First-principles data

As measured, InGaO3 (P63/mmc) has a volume of 11.42 Å³/atom (diffraction). At the PBEsol level, InGaO3 [Cm] shows a volume of 12 Å³ per atom.
At the PBEsol level, HfGe2Si3N8 [Pm] (-0.8% biaxial strain in the (100) plane) shows a volume of 12 Å³ per atom.
At the PBE level, NiSiAs [F-43m] shows a volume of 16 Å³ per atom.
According to LDA, MnPS3 (manganese thiophosphate) [C2/m] has a volume of 19 Å³ per atom.
Measurements on ZrO2 (P42/nmc) find a volume of 11.13 Å³/atom (diffraction). At the PET-OMAD-S (machine-learned potential) level, t-zirconium(IV) oxide shows a volume of 11 Å³ per atom.
At the PBE level, NaLaRu2O6 [Amm2] ((001) in-plane biaxial strain of +1%) shows a volume of 12 Å³ per atom.
According to GFN1-xTB (tight binding), ordered CoGe0.25Si0.75 [R3] has a volume of 12 Å³ per atom.
At the PET-OMat-S (machine-learned potential) level, CoPtPdNi [P4mm] shows a volume of 13 Å³ per atom.